Computed values

At the PET-OMAD-S (machine-learned potential) level, Ti2GaGe3 (titanium gallium germanide) (Amm2, No. 38) (remark: without LO-TO splitting) shows an ω_max(Γ) of 289 cm^-1. At the DFT-PBEsol level, Mg3PbSe4 (I-42m) (remark: without LO-TO splitting) shows an ω_max(Γ) of 285 cm^-1. At the r2SCAN+D3(BJ)-ATM level, LuCuO2 (lutetium copper oxide) (P6_3/mmc, No. 194) ((10-10) plane strained biaxially by -1.5%) (remark: without LO-TO splitting) shows an ω_max(Γ) of 779 cm^-1. According to hybrid DFT (HSE06), Y2Ag (I4/mcm) (remark: without LO-TO splitting) has an ω_max(Γ) of 128 cm^-1. According to hybrid DFT (HSE06), intermetallic WAu (Cmme, No. 67) (remark: without LO-TO splitting) has an ω_max(Γ) of 181 cm^-1. At the DFT (r2SCAN) level, ThCr2Si2-type LaCo2P2 (under 2 GPa) (remark: without LO-TO splitting) shows an ω_max(Γ) of 382 cm^-1. Measurements on LaCo2P2 (I4/mmm) at ambient pressure find a highest zone-centre phonon of 347.6 cm⁻¹ (single crystal, Raman). According to DFT-PBEsol, InNbO4 (indium niobium oxide) (F-43m, No. 216) (remark: without LO-TO splitting) has an ω_max(Γ) of 976 cm^-1. Measurements on InNbO4 (P2/c) find a highest zone-centre phonon of 817 cm⁻¹ (powder, Raman spectroscopy). At the PET-MAD-S 1.6 (machine-learned potential) level, KRhTe2 (potassium rhodium telluride) (P-3m1, No. 164) (remark: without LO-TO splitting) shows an ω_max(Γ) of 195 cm^-1. According to vdW-DF2, intermetallic CuSn (P6/mmm, No. 191) (remark: without LO-TO splitting) has an ω_max(Γ) of 170 cm^-1. At the DFT (r2SCAN) level, Pb5STe4 (R3m) (remark: without LO-TO splitting) shows an ω_max(Γ) of 209 cm^-1. At the DFT (r2SCAN) level, CsKSb2SSe3 (P1, No. 1) ((001) plane strained biaxially by -0.75%) (remark: without LO-TO splitting) shows an ω_max(Γ) of 322 cm^-1. According to DFT-PBEsol, B4PAs2Sb (Pmm2, No. 25) ((100) plane strained biaxially by -0.5%) (remark: without LO-TO splitting) has an ω_max(Γ) of 729 cm^-1. At the HSEsol level, ordered Si0.5Sn0.25Ge0.25 (Cc, No. 9) (uniaxial [001] strain of -1%) (remark: without LO-TO splitting) shows an ω_max(Γ) of 506 cm^-1. According to DFT (r2SCAN), RbMgSbCl6 (P312, No. 149) (remark: without LO-TO splitting) has an ω_max(Γ) of 292 cm^-1. According to DFT (LDA), Cd5HgSe4Te2 (P3m1, No. 156) (remark: without LO-TO splitting) has an ω_max(Γ) of 200 cm^-1. According to PET-OMAD-S (machine-learned potential), Zr2TaNbO8F2 (P2, No. 3) ((001) plane strained biaxially by +1.5%) (remark: without LO-TO splitting) has an ω_max(Γ) of 881 cm^-1.